Computed values

formula	symmetry	system	method	remark	result	measured
h-tungsten trioxide	#191	at a pressure of 6 GPa	PBEsol	-	lattice constant a 7.323 Å; lattice constant c 3.777 Å; density 6.583 g/cm³; mean distance to the nearest neighbour 1.890 Å; shortest distance from W to its first shell of neighbours 1.889 Å; longest distance from W to its first shell of neighbours 1.891 Å	WO3 (P6/mmm) at ambient pressure: a = 7.298, c = 3.899 Å (powder, diffraction); WO3 (monoclinic, P21/c) at ambient pressure: density 7.2 g/cm³
orthorhombic VMo2WS8	#44	-	r2SCAN+D3(BJ)	-	lattice constant a 3.170 Å; lattice constant b 24.34 Å; lattice constant c 5.493 Å; density 5.355 g/cm³; mean distance to the nearest neighbour 2.378 Å; shortest distance from S to its first shell of neighbours 2.342 Å	-
1T-SnSe2	P-3m1	+0.75% uniaxial strain along [11-20]	PBE+D3(BJ)	-	lattice constant a 3.844 Å; lattice constant c 5.992 Å; density 5.964 g/cm³; mean distance to the nearest neighbour 2.728 Å; shortest distance from Sn to its first shell of neighbours 2.728 Å; longest distance from Sn to its first shell of neighbours 2.737 Å	unstrained SnSe2 (CdI2 type (C6), P-3m1): a = 3.811 Å; unstrained SnSe2 (trigonal, P-3m1): density 6.01 g/cm³
HfFe3	R-3m	-	r2SCAN	doubtful	lattice constant a 5.533 Å; lattice constant c 19.16 Å	-
tetragonal Ni2KPBr	#107	-	PBE	-	lattice constant a 3.681 Å; lattice constant c 15.11 Å; density 4.336 g/cm³; mean distance to the nearest neighbour 2.550 Å; shortest distance from Ni to its first shell of neighbours 2.189 Å; longest distance from Ni to its first shell of neighbours 2.189 Å	-
tetragonal ZnMgOsTa	#99	at a pressure of 8 GPa	PBEsol	-	lattice constant a 3.226 Å; lattice constant c 5.850 Å; density 12.57 g/cm³; mean distance to the nearest neighbour 2.547 Å; mean distance from the Mg site to its 14 nearest neighbours 2.960 Å	-
trigonal InSc2N3	#164	-	r2SCAN	-	lattice constant a 3.232 Å; lattice constant c 15.64 Å; density 5.791 g/cm³; mean distance to the nearest neighbour 2.262 Å; shortest distance from N to its first shell of neighbours 2.244 Å; longest distance from N to its first shell of neighbours 2.315 Å	-
hexagonal FeBC	#187	-	PBE	-	lattice constant a 2.734 Å; lattice constant c 3.690 Å; density 5.469 g/cm³; mean distance to the nearest neighbour 1.862 Å	-
orthorhombic In2TeS	#46	-	PBE	-	lattice constant a 6.880 Å; lattice constant b 8.442 Å; lattice constant c 8.316 Å; density 5.353 g/cm³; mean distance to the nearest neighbour 2.828 Å; shortest distance from Te to its first shell of neighbours 2.841 Å	-
rhombohedral GaScO3	#161	-2% strain applied along the [0001] axis	PBEsol	-	lattice constant a 5.198 Å; lattice constant c 13.46 Å; density 5.144 g/cm³; mean distance to the nearest neighbour 1.959 Å; shortest distance from Ga to its first shell of neighbours 1.934 Å; longest distance from Ga to its first shell of neighbours 2.091 Å	-
GeSc2Se2Te2	Pmm2	-0.75% biaxial strain in the (010) plane	PBE	-	lattice constant a 5.621 Å; lattice constant b 5.749 Å; lattice constant c 11.44 Å; density 5.171 g/cm³; mean distance to the nearest neighbour 2.746 Å; shortest distance from Te to its first shell of neighbours 2.810 Å	-
cubic InSr3	#225	-	PBE	-	lattice constant a 8.660 Å; density 3.862 g/cm³; mean distance to the nearest neighbour 3.750 Å	-
orthorhombic VNbTi2O8	#47	-	PBEsol	-	lattice constant a 2.944 Å; lattice constant b 6.530 Å; lattice constant c 6.596 Å; density 4.813 g/cm³; mean distance to the nearest neighbour 1.960 Å	-
2H-SiGe	-	-	PBE	-	lattice constant a 3.941 Å; lattice constant c 6.508 Å; density 3.820 g/cm³; mean distance to the nearest neighbour 2.418 Å	-
hexagonal Co3YB2	#191	+2% equibiaxial strain in (0001)	PBE	-	lattice constant a 5.100 Å; lattice constant c 2.963 Å; density 7.147 g/cm³; mean distance to the nearest neighbour 2.231 Å; shortest distance from Y to its first shell of neighbours 2.945 Å; longest distance from Y to its first shell of neighbours 2.963 Å	unstrained Co3YB2 (P6/mmm): a = 5.042 Å (298 K)
Hf4Se5Te3	Cm	Cm order with 33% unlike pairs	PBE+D3(BJ)	-	lattice constant a 26.15 Å; lattice constant b 3.757 Å; lattice constant c 6.526 Å; density 7.975 g/cm³; mean distance to the nearest neighbour 2.715 Å; β of the conventional cell 104.4 °	-
orthorhombic CoTlO2	#33	-	PBE+U	-	lattice constant a 5.994 Å; lattice constant b 7.279 Å; lattice constant c 5.817 Å	-
orthorhombic Mo2TaTi	#44	+1% equibiaxial strain in (100)	PBEsol	-	lattice constant a 3.131 Å; lattice constant b 4.483 Å; lattice constant c 9.182 Å; density 10.84 g/cm³; mean distance to the nearest neighbour 2.700 Å; shortest distance from Mo to its first shell of neighbours 2.662 Å	-
rhombohedral AlCo8Ta3	#160	-	PBE	-	lattice constant a 4.734 Å; lattice constant c 23.21 Å; density 11.52 g/cm³; mean distance to the nearest neighbour 2.481 Å; shortest distance from Co to its first shell of neighbours 2.349 Å; longest distance from Co to its first shell of neighbours 2.389 Å	-
wurtzite AlSb	P63mc	-2.4% biaxial strain in the (0001) plane	PBE	-	lattice constant a 4.289 Å; lattice constant c 7.314 Å; density 4.239 g/cm³; mean distance to the nearest neighbour 2.656 Å; shortest distance from Sb to its first shell of neighbours 2.656 Å; longest distance from Sb to its first shell of neighbours 2.697 Å	unstrained AlSb (zincblende, F-43m): density 4.22 g/cm³
RhCo2	P-3m1	+1% biaxial strain in the (0001) plane	PBEsol	-	lattice constant a 2.595 Å; lattice constant c 12.14 Å; density 10.36 g/cm³; mean distance to the nearest neighbour 2.463 Å; shortest distance from Co to its first shell of neighbours 2.417 Å; longest distance from Co to its first shell of neighbours 2.595 Å	-
KLaSn2O6	P4/mmm	-	r2SCAN	-	lattice constant a 4.055 Å; lattice constant c 8.167 Å; density 6.325 g/cm³; mean distance to the nearest neighbour 2.186 Å; shortest distance from K to its first shell of neighbours 2.867 Å; longest distance from K to its first shell of neighbours 3.062 Å	-
SnGeSb4Te8	-	atomically thin sheet	PBE	-	lattice constant a 4.323 Å; lattice constant b 7.508 Å; mean distance to the nearest neighbour 3.021 Å; height between the outermost atoms 11.02 Å	-
monoclinic SeS (selenium monosulfide)	#5	100% unlike-species pairs, C2 ordering	PBE+D3(BJ)	-	lattice constant a 11.95 Å; density 3.928 g/cm³; mean distance to the nearest neighbour 2.266 Å; β of the conventional cell 126.6 °	SeS (phase not stated): density 3.056 g/cm³ (273 K)
trigonal tellurium	-	at a pressure of 0.5 GPa	PBE+D3(BJ)	-	lattice constant a 4.280 Å; lattice constant c 5.975 Å; density 6.707 g/cm³; mean distance to the nearest neighbour 2.919 Å; shortest distance from Te to its first shell of neighbours 2.919 Å; longest distance from Te to its first shell of neighbours 2.919 Å	Te (hexagonal (trigonal symmetry), P3121) at ambient pressure: a = 4.45, c = 5.91 Å; Te (hexagonal-rhombohedral, P3121) at ambient pressure: density 6.24 g/cm³ (293 K)
tetragonal Pd2LaGe2	#139	at a pressure of 8 GPa	LDA	-	lattice constant a 4.217 Å; lattice constant c 9.863 Å; density 9.411 g/cm³; mean distance to the nearest neighbour 2.587 Å	Pd2LaGe2 (CeAl2Ga2 type, I4/mmm) at ambient pressure: a = 4.338, c = 10.063 Å
hexagonal Cr2Ta	#194	at a pressure of 5 GPa	PBEsol	-	lattice constant a 4.809 Å; lattice constant c 7.918 Å; density 11.94 g/cm³; mean distance to the nearest neighbour 2.520 Å; shortest distance from Cr to its first shell of neighbours 2.357 Å; longest distance from Cr to its first shell of neighbours 2.451 Å	Cr2Ta (C14, P63/mmc) at ambient pressure: density 11.2 g/cm³; Cr2Ta (C14, P63/mmc) at ambient pressure: a = 4.92, c = 8.05 Å
hexagonal Pb2Ca	#194	-3% equibiaxial strain in (0001)	r2SCAN	-	lattice constant a 5.305 Å; lattice constant c 8.074 Å; density 7.669 g/cm³; mean distance to the nearest neighbour 3.263 Å; shortest distance from Ca to its first shell of neighbours 3.471 Å; longest distance from Ca to its first shell of neighbours 4.037 Å	-
A-lanthanum oxide	-	-3% equibiaxial strain in (0001)	PBEsol	-	lattice constant a 3.788 Å; lattice constant c 6.269 Å; density 6.946 g/cm³; mean distance to the nearest neighbour 2.374 Å; shortest distance from La to its first shell of neighbours 2.299 Å; longest distance from La to its first shell of neighbours 2.676 Å	unstrained La2O3 (hexagonal, P-3m1): a = 3.937, c = 6.13 Å, density 6.51 g/cm³ (X-ray)
orthorhombic MoTiS5	#31	at a pressure of 1 GPa	PBEsol	doubtful: the cell's symmetry or starting geometry may have kept it from a lower structure	lattice constant a 4.660 Å; lattice constant b 4.790 Å; lattice constant c 13.93 Å; density 3.248 g/cm³; mean distance to the nearest neighbour 2.220 Å; shortest distance from S to its first shell of neighbours 2.113 Å	-
trigonal CSi3	#156	+1.2% strain applied along the [0001] axis	PBEsol	-	lattice constant a 3.330 Å; lattice constant c 5.996 Å; density 2.777 g/cm³; mean distance to the nearest neighbour 2.020 Å; shortest distance from Si to its first shell of neighbours 1.915 Å; longest distance from Si to its first shell of neighbours 2.359 Å	-
monoclinic SiCO4	#5	-	PBE	-	lattice constant a 9.033 Å; lattice constant b 5.267 Å; lattice constant c 7.091 Å; density 2.054 g/cm³; mean distance to the nearest neighbour 1.411 Å; β of the conventional cell 93.80 °	-